Computed values

Compound	Symmetry	Case	Theory	Remark	Result	experiment
GaAl₂B₂N₅	Imm2, #44	-	HSE	-	lattice constant a 2.865 Å; lattice constant b 14.24 Å; lattice constant c 4.199 Å; density 4.176 g/cm³; mean distance to the nearest neighbour 1.687 Å	-
BaCrF₆	R3̄m, #166	under an applied pressure of 4 GPa	CHGNet 0.3.0 (machine-learned potential)	without LO-TO splitting	highest zone-center phonon 574 cm-1	-
Ga₂AlB₂P₅	Cm, #8	-	HSE	-	calculated band gap 1.2 eV	-
TiCuZnAl	F4̄3m, #216	-	AM05	-	calculated band gap 0.0 eV	-
AgZnAsO₄	I4̄, #82	-	r²SCAN	-	volume 15 Å³/atom	-
zinc blende ZnS	-	uniaxial [001] strain of +2%	r2SCAN+D4	without LO-TO splitting	highest zone-center phonon 279 cm-1	unstrained ZnS (F-43m): highest zone-centre phonon = 276.9 cm⁻¹ (inelastic neutron scattering at room temperature)
CdAlSiN₃	P2₁, #4	under biaxial strain of -3% in the (100) plane	PBEsol+D3(BJ)	-	calculated smallest direct gap 2.942 eV	-
Hf₂C	P3̄1m, #162	-	r2SCAN+SOC	-	formation energy -0.7 eV/atom	-
Tl₄SbBi₃	P4̄3m, #215	at the lattice parameters of In₄SbBi₃	HSE	without LO-TO splitting	highest zone-center phonon 146 cm-1	-
Sn₂Si₄GeC	Cmm2, #35	-	GGA-PBEsol	-	density of states within about 0.4 eV of the Fermi level 0.172 states/eV per atom; shear modulus (Hill average) 43.78 GPa; Young's modulus (Hill average) 111.9 GPa; highest zone-centre vibration of the computed cell 563.9 cm⁻¹; energy of mixing from Sn2Si5C and Sn2Ge5C in the Cmm2 structure -10.02 meV/atom; Poisson's ratio (Hill average) 0.278	-
Sr₄GeSI₂	P2/m, #10	-	GGA-PBEsol	-	shear modulus (Hill average) 16.96 GPa; Young's modulus (Hill average) 41.90 GPa; Poisson's ratio (Hill average) 0.235; longitudinal speed of sound in a polycrystal 3.361 km/s; transverse speed of sound in a polycrystal 1.977 km/s; elastic Debye temperature 201.5 K	-
Cs₃KRb₂Au₃Br₃	Cm, #8	-	GGA-PBEsol	-	calculated band gap 2.8 eV	-
ilmenite-type ZnTiO₃	R3̄, #148	under biaxial strain of +2.4% in the (0001) plane	SG4	-	lowest optical phonon at the zone centre (negative if imaginary) 128.3 cm⁻¹; mean electronic relative permittivity 5.968; long-wavelength refractive index (mean over directions) 2.443; birefringence (extraordinary less ordinary index) -0.291	-
wurtzite BP	-	-	PBEsol+D3(BJ)	-	volume 11 Å³/atom	BP (F-43m): volume = 11.68 Å³/atom (diffraction)
ZrNi₆Al	P4/mmm, #123	under biaxial strain of -1.5% in the (110) plane	r²SCAN	-	density of states within about 0.2 eV of the Fermi level 0.676 states/eV per atom; energy relative to the unstrained cell 5.677 meV/atom; mean in-plane stress, positive in tension -5.264 GPa	-
WVS3Te	P3m1	-	GGA-PBEsol	-	magnetic moment 0.1 μB/atom	-